First-principles data

Calculations on Cl2Zn [C2/m] with PET-OMat-S (machine-learned potential) (remark: doubtful: it includes the strain energy of another functional's geometry) yield a formation energy of -1.25 eV per atom. Experiment gives Cl2Zn (phase not stated) a formation enthalpy of -415.89 kJ/mol (298 K).
With optB88-vdW, we obtain for Al2SSe [R3m] a lowest optical phonon at the zone centre (negative if imaginary) of 74.78 cm⁻¹.
With SevenNet-l3i5 (machine-learned potential), we obtain for ClO4PSc4 [C2/m] a volume of 16.5 Å³ per atom.
Calculations on CrN [I4/mmm] (+1% (001) biaxial strain) with SevenNet-l3i5 (machine-learned potential) yield a volume of 9.0 Å³ per atom. When unstrained CrN (Fm-3m) is measured, the volume is 8.92 Å³/atom (diffraction).
Calculations on AlO6ScY2 [P-6m2] (+1% biaxial strain parallel to (0001), zero out-of-plane strain) with PBEsol yield an energy relative to the unstrained cell of 2.973 meV/atom and a mean in-plane stress, positive in tension of 3.711 GPa.
Calculations on CaSrZrSnO6 [P4/mmm] with PBE yield a hole mass (harmonic mean over directions) of 1.473 m_e.
With MEAM (force field), we obtain for MnCoNi6 [P4/mmm] an elastic constant C44 of 111.2 GPa.
Calculations on GaNi2Zn [Pmm2] (-0.75% axial strain in the [001] direction) with PBE yield a volume of 12.3 Å³ per atom.